DFT results

1. cubic titanium dioxide (TiO2) in Fd-3m, No. 227: rev-vdW-DF2 volume 24.6 Å³ per atom; vs observed: TiO2 (P42/mnm): volume 10.41 Å³/atom (diffraction)
2. cubic ordered Ta0.5Nb0.5Mo2 in F-43m, No. 216: SevenNet-0 (machine-learned potential) volume 17.4 Å³ per atom